Computed values

We ran PBE+D3(BJ) on ReMo2WS8 [#156] ((0001)-plane biaxial strain: +1.2%) and found that its (0001) out-of-plane strain is -0.530 %.
When PbCsI2Br perovskite [#123] is calculated with PBEsol, the E − E(Pmmm) is -10.91 meV atom⁻¹.
We ran PBE0 on Li2ZnOSe [P4/mmm] (+2.4% uniaxial strain along [100]) (remark: doubtful: the step to a band edge, which was taken from another method's bands, may not hold here) and found that its calculated E_g^dir is 2.054 eV.
We ran MACE-MPA-0 (machine-learned potential) on HfTiTe4 [P-4m2] and found that its softest optical mode frequency at q = 0 (negative if unstable) is -44.34 cm^-1.
When niobium dioxide [#141] ((001)-plane biaxial strain: -1.5%) is calculated with WC, the density of states N(E) averaged over approximately E_F ± 0.2 eV is 0.222 states/eV per atom.
We ran rev-vdW-DF2 on ZrHf2S3Se3 [#156] ((0001)-plane biaxial strain: -1.5%) and found that its calculated VBM–CBM gap is 0.00 eV.
When NbSiC2 [P63mc] is calculated with PET-MAD-S 1.6 (machine-learned potential), the softest optical mode frequency at q = 0 (negative if unstable) is 93.58 cm^-1.
When ordered Sc0.5In0.5N [#156] is calculated with PBE (remark: without LO-TO splitting), the ω_max(Γ) is 548 cm^-1.
We ran PBEsol on a two-dimensional crystal of cobalt(II) bromide (remark: not the ground state) and found that its net magnetic moment μ is 0.94 μB per atom.
When SnSSe [#7] is calculated with HSE06 (remark: doubtful: it includes the strain energy of another functional's geometry), the ΔE vs. I212121 order is 0.708 meV atom⁻¹.
We ran GFN1-xTB (tight binding) on zinc-blende InP [F-43m] (-1% uniaxial strain along [110]) and found that its energy relative to the unstrained structure is 0.590 meV atom⁻¹ and its uniaxial normal stress (compression negative) is -0.724 GPa.
We ran PBE on Mg2CaAs2 [#164] and found that its calculated E_g^dir is 1.541 eV.
When ordered Cd0.5Zn0.5S [#156] is calculated with Stillinger-Weber (force field), the Hill shear modulus is 38.29 GPa, the E_Hill is 98.93 GPa, the elastic modulus C11 is 138.4 GPa, the elastic modulus C12 is 52.41 GPa, the elastic modulus C13 is 48.92 GPa and the elastic modulus C33 is 135.2 GPa.
When NiCoFe2 [#139] is calculated with EAM (force field), the Hill shear modulus is 45.35 GPa, the E_Hill is 122.8 GPa, the elastic modulus C11 is 153.6 GPa, the elastic modulus C12 is 136.2 GPa, the elastic modulus C13 is 128.2 GPa and the elastic modulus C33 is 167.9 GPa.
Measurements on LaNbO4 (monoclinic, C2/c) find a density of 5.906 g/cm³ (powder, X-ray density, XRD unit cell). We ran PBEsol on LaNbO4 [P-4m2] and found that its ρ is 6.642 g/cm^3, its mean nearest-neighbour (NN) spacing is 2.148 Å, its a-axis lattice constant is 3.600 Å, its c-axis lattice parameter is 5.705 Å and its ⟨d⟩ from the La site to its 4 NNs is 2.278 Å.
We ran PET-MAD-S 1.6 (machine-learned potential) on Mo4HfCN4 [#44] and found that its heat of formation is -0.56 eV atom⁻¹.
We ran revPBE on Fe2TiO5 [Cmc21] (+1.5% uniaxial strain along [100]) and found that its largest local spin magnetic moment μ_spin is 3.965 μ_B.
We ran PW91 on ordered Si0.5Sn0.5 [#186] and found that its Hill shear modulus is 36.25 GPa, its E_Hill is 89.37 GPa, its E − E(P3m1) is 36.57 meV atom⁻¹, its ν_H is 0.233, its empirically estimated Vickers hardness is 5.474 GPa and its longitudinal wave speed c_L in a polycrystal is 4.917 km/s.
As measured, unstrained ZnS (4-layer polytype, P63mc) has a volume of 19.81 Å³/atom (diffraction). When 4H-ZnS [P63mc] (+1.2% biaxial strain in the (0001) plane) is calculated with Stillinger-Weber (force field), the volume per atom is 20.0 Å3/atom.
When BiSb5Te6 [P3m1] is calculated with PBE+D3(BJ) (remark: doubtful: the gap is so narrow that the bands may be crossed or inverted), the calculated E_g^dir is 0.024 eV.
When MoHf2N3 [#164] is calculated with PET-MAD-S 1.6 (machine-learned potential), the elastic modulus C44 is 173.9 GPa, the ν_H is 0.326, the longitudinal wave speed c_L in a polycrystal is 5.493 km/s, the transverse sound velocity v_t of the polycrystalline aggregate is 2.792 km/s and the Debye temperature from elastic constants is 417.1 K.
We ran PBEsol on phenacite-type germanium nitride ((0001)-plane biaxial strain: +1.5%) and found that its (0001) out-of-plane strain is -0.639 %.
When LuScO3 [#155] is calculated with PBE, the softest optical mode frequency at q = 0 (negative if unstable) is 141.1 cm^-1.
When Sn2CGe [#8] is calculated with PET-OMat-S (machine-learned potential), the softest optical mode frequency at q = 0 (negative if unstable) is 37.13 cm^-1.